Calculated properties

trigonal Zn3MgS4 (P3m1, no. 156)
functional: PET-OMat-S (machine-learned potential)
atomic volume: 20.9 Å³ per atom

Ta3NbCo4Ge4 (P-43m), +1% uniaxial strain along [110]
functional: rVV10
atomic volume: 16.0 Å³ per atom

RuPtGa2 (Fm-3m)
functional: r2SCAN meta-GGA
atomic volume: 14.0 Å³ per atom

ZrGaZn2 (I4/mmm)
functional: r²SCAN-L
atomic volume: 17.0 Å³ per atom

LaRhIn2 (Cmcm)
functional: SevenNet-l3i5 (machine-learned potential)
atomic volume: 23.7 Å³ per atom
experiment: volume = 22.85 Å³/atom (diffraction)

cubic ZnRb2F6 (Fm-3m, no. 225)
functional: r²SCAN+SOC
atomic volume: 16.6 Å³ per atom

rhombohedral SnHfCd2O6 (R3, no. 146), biaxially strained by +1.5% in the (0001) plane
functional: r2SCAN meta-GGA
atomic volume: 12.7 Å³ per atom

Mg4Sn3GeN8 (P1)
functional: DFT (PBEsol)
atomic volume: 13.4 Å³ per atom

wurtzite CdSe (P63mc, no. 186), [1-100] axis strained uniaxially by +2%
functional: BEEF-vdW
atomic volume: 30.8 Å³ per atom
experiment: unstrained CdSe (P63mc): volume = 28.05 Å³/atom (diffraction)

rhombohedral La5C (R-3m, no. 166)
functional: optPBE-vdW
atomic volume: 32.7 Å³ per atom

triclinic Al2AgCuC2O2Cl8 (P1, no. 1)
functional: DFT-LDA
atomic volume: 21.7 Å³ per atom

monoclinic Al2Ge2O7 (C2/m, no. 12)
functional: r2SCAN meta-GGA
atomic volume: 10.7 Å³ per atom
experiment: Al2Ge2O7 (C2/c): volume = 11.39 Å³/atom (diffraction)